First-principles data

Zr2Ti4NbN7 in Immm, No. 71 by SevenNet-l3i5 (machine-learned potential) → Voigt–Reuss–Hill shear modulus 131.2 GPa, polycrystalline Young's modulus (Hill) 340.4 GPa, νH 0.297
Mg2PbF6 in P-31m, No. 162 by GGA-PBEsol → Voigt–Reuss–Hill shear modulus 30.28 GPa, polycrystalline Young's modulus (Hill) 79.85 GPa, elastic tensor component C11 122.2 GPa, elastic tensor component C12 58.91 GPa, elastic tensor component C13 55.74 GPa
CoTeBr in Pmmn, No. 59 by rVV10 → Voigt–Reuss–Hill shear modulus 22.09 GPa, polycrystalline Young's modulus (Hill) 54.99 GPa, largest on-site spin moment 0.122 μ_B, νH 0.244
IrRh2Al3 in P4/mmm, No. 123 by PET-MAD-S 1.6 (machine-learned potential) → Voigt–Reuss–Hill shear modulus 110.2 GPa, polycrystalline Young's modulus (Hill) 274.9 GPa, elastic tensor component C11 313.5 GPa, elastic tensor component C12 115.1 GPa, elastic tensor component C13 116.6 GPa, elastic tensor component C33 305.3 GPa
Mg3Se2S in Cm, No. 8 by SevenNet-0 (machine-learned potential) → Voigt–Reuss–Hill shear modulus 17.31 GPa, polycrystalline Young's modulus (Hill) 46.36 GPa, elastic tensor component C11 75.44 GPa, elastic tensor component C12 35.80 GPa, elastic tensor component C13 30.41 GPa, elastic tensor component C33 88.74 GPa
LuSbI6 in C2, No. 5 by MACE-MPA-0+D3(BJ) (machine-learned potential) → Voigt–Reuss–Hill shear modulus 6.97 GPa, polycrystalline Young's modulus (Hill) 17.08 GPa, νH 0.225
Zr3CN in Imm2, No. 44 by PET-OMat-S (machine-learned potential) → Voigt–Reuss–Hill shear modulus 106.4 GPa, polycrystalline Young's modulus (Hill) 262.5 GPa, enthalpy of mixing ΔH_mix from the Immm end members Zr3N2 and Zr3C2 -25.01 meV per atom, νH 0.233, longitudinal sound speed in the polycrystalline material 6.841 km s⁻¹, polycrystalline shear wave velocity 4.036 km s⁻¹
Y2CoZn in Fm-3m, No. 225 by MACE-MPA-0 (machine-learned potential) → Voigt–Reuss–Hill shear modulus 32.56 GPa, polycrystalline Young's modulus (Hill) 85.21 GPa, elastic tensor component C11 118.3 GPa, elastic tensor component C12 52.12 GPa, elastic tensor component C44 32.22 GPa, νH 0.308
Cs2CuAgO2 in Fmmm by HSE06 → Voigt–Reuss–Hill shear modulus 8.69 GPa, polycrystalline Young's modulus (Hill) 23.26 GPa, enthalpy of mixing ΔH_mix from the I4/mmm end members CsAgO and CsCuO -6.434 meV per atom, νH 0.338, longitudinal sound speed in the polycrystalline material 2.689 km s⁻¹, polycrystalline shear wave velocity 1.329 km s⁻¹
ordered Sn0.5Ge0.5PtO4 in Immm, No. 71 by SevenNet-0 (machine-learned potential) → Voigt–Reuss–Hill shear modulus 66.93 GPa, polycrystalline Young's modulus (Hill) 177.7 GPa, maximum phonon frequency at Γ (simulation cell) 710.3 cm⁻¹, νH 0.327, longitudinal sound speed in the polycrystalline material 5.507 km s⁻¹, polycrystalline shear wave velocity 2.792 km s⁻¹
EuGe2-type BaSi2 by PET-MAD-S 1.6 (machine-learned potential) → Voigt–Reuss–Hill shear modulus 35.18 GPa, polycrystalline Young's modulus (Hill) 85.29 GPa, elastic tensor component C11 101.0 GPa, elastic tensor component C12 35.18 GPa, elastic tensor component C13 26.25 GPa, elastic tensor component C33 74.42 GPa
ordered Ta0.5Nb1.5Ru in Amm2, No. 38 by GGA-PBEsol → Voigt–Reuss–Hill shear modulus 67.75 GPa, polycrystalline Young's modulus (Hill) 185.6 GPa, maximum phonon frequency at Γ (simulation cell) 251.8 cm⁻¹, enthalpy of mixing ΔH_mix from the I4/mmm end members Ta2Ru and Nb2Ru -1.724 meV per atom, νH 0.370, longitudinal sound speed in the polycrystalline material 5.386 km s⁻¹
ZnInGaSnN4 in Pm, No. 6 by GGA-PBEsol → Voigt–Reuss–Hill shear modulus 66.53 GPa, polycrystalline Young's modulus (Hill) 173.4 GPa, maximum phonon frequency at Γ (simulation cell) 652.9 cm⁻¹, enthalpy of mixing ΔH_mix from the Pmm2 end members ZnGa2SnN4 and ZnIn2SnN4 5.764 meV per atom, νH 0.303, longitudinal sound speed in the polycrystalline material 5.992 km s⁻¹
Y5PtSe4 in I4/mmm by PET-OMat-S (machine-learned potential) → Voigt–Reuss–Hill shear modulus 27.78 GPa, polycrystalline Young's modulus (Hill) 74.30 GPa, elastic tensor component C11 115.4 GPa, elastic tensor component C12 88.24 GPa, elastic tensor component C13 36.75 GPa, elastic tensor component C33 133.8 GPa
ordered Y2Hf0.5Ti0.5IrSi2 in I-42m, No. 121 by SevenNet-0 (machine-learned potential) → Voigt–Reuss–Hill shear modulus 29.52 GPa, polycrystalline Young's modulus (Hill) 81.20 GPa, maximum phonon frequency at Γ (simulation cell) 306.1 cm⁻¹, enthalpy of mixing ΔH_mix from the P-4m2 end members Y2TiIrSi2 and Y2HfIrSi2 7.107 meV per atom, νH 0.375, longitudinal sound speed in the polycrystalline material 4.439 km s⁻¹
Mg3SeTe2 in Cc, No. 9 by GGA-PBEsol → Voigt–Reuss–Hill shear modulus 12.63 GPa, polycrystalline Young's modulus (Hill) 34.25 GPa, νH 0.356, longitudinal sound speed in the polycrystalline material 3.925 km s⁻¹, polycrystalline shear wave velocity 1.857 km s⁻¹
Gd2S3-type Y2O3 by GGA-PBEsol → Voigt–Reuss–Hill shear modulus 74.34 GPa, polycrystalline Young's modulus (Hill) 192.7 GPa, νH 0.296, longitudinal sound speed in the polycrystalline material 6.550 km s⁻¹, polycrystalline shear wave velocity 3.524 km s⁻¹, Debye temperature from elastic constants 504.4 K; vs measured: Y2O3 (Ia-3): shear modulus = 69.6 GPa (ceramic, 298 K, extrapolated to zero porosity), Young's modulus = 170 GPa (ceramic), Poisson's ratio = 0.295 (293 K), longitudinal speed of sound = 6.931 km/s (polycrystal, 99.7% dense, ultrasonic), Debye temperature = 451 K; Y2O3 (cubic, Ia-3): transverse speed of sound = 3.609 km/s (polycrystal, 298 K, resonance)
CaHf4Zn5 in P4/mmm, No. 123 by PET-OMAD-S (machine-learned potential) → Voigt–Reuss–Hill shear modulus 38.47 GPa, polycrystalline Young's modulus (Hill) 101.4 GPa, elastic tensor component C11 112.3 GPa, elastic tensor component C12 82.36 GPa, elastic tensor component C13 80.78 GPa, elastic tensor component C33 122.6 GPa
Ti3Ir2Pt in P4/mmm, No. 123 by SevenNet-l3i5 (machine-learned potential) → Voigt–Reuss–Hill shear modulus 57.08 GPa, polycrystalline Young's modulus (Hill) 157.6 GPa, elastic tensor component C11 271.0 GPa, elastic tensor component C12 202.9 GPa, elastic tensor component C13 185.2 GPa, elastic tensor component C33 290.4 GPa
RuNi2Al3 in P4/mmm by PET-OMat-S (machine-learned potential) → Voigt–Reuss–Hill shear modulus 90.11 GPa, polycrystalline Young's modulus (Hill) 229.1 GPa, elastic tensor component C11 241.9 GPa, elastic tensor component C12 133.3 GPa, elastic tensor component C13 116.9 GPa, elastic tensor component C33 283.8 GPa
Y3Cu2In3 in P-62m, No. 189 by PET-OMat-S (machine-learned potential) → Voigt–Reuss–Hill shear modulus 26.74 GPa, polycrystalline Young's modulus (Hill) 70.33 GPa, elastic tensor component C11 94.77 GPa, elastic tensor component C12 52.83 GPa, elastic tensor component C13 50.14 GPa, elastic tensor component C33 78.07 GPa
HfZrAg in P4/mmm, No. 123 by PET-MAD-S 1.6 (machine-learned potential) → Voigt–Reuss–Hill shear modulus 44.85 GPa, polycrystalline Young's modulus (Hill) 117.1 GPa, elastic tensor component C11 143.3 GPa, elastic tensor component C12 61.13 GPa, elastic tensor component C13 90.18 GPa, elastic tensor component C33 136.4 GPa
ordered Li2BaAs1.5P0.5 in Amm2, No. 38 by PET-OMAD-S (machine-learned potential) → Voigt–Reuss–Hill shear modulus 32.41 GPa, polycrystalline Young's modulus (Hill) 76.97 GPa, maximum phonon frequency at Γ (simulation cell) 370.3 cm⁻¹, enthalpy of mixing ΔH_mix from the I4/mmm end members Li2BaAs2 and Li2BaP2 4.221 meV per atom, νH 0.187, longitudinal sound speed in the polycrystalline material 4.356 km s⁻¹
ordered Cd0.8Hg0.2Te in I-4m2, No. 119 by Stillinger-Weber (force field) → Voigt–Reuss–Hill shear modulus 18.74 GPa, polycrystalline Young's modulus (Hill) 49.02 GPa, elastic tensor component C11 69.75 GPa, elastic tensor component C12 25.09 GPa, elastic tensor component C13 32.87 GPa, elastic tensor component C33 61.88 GPa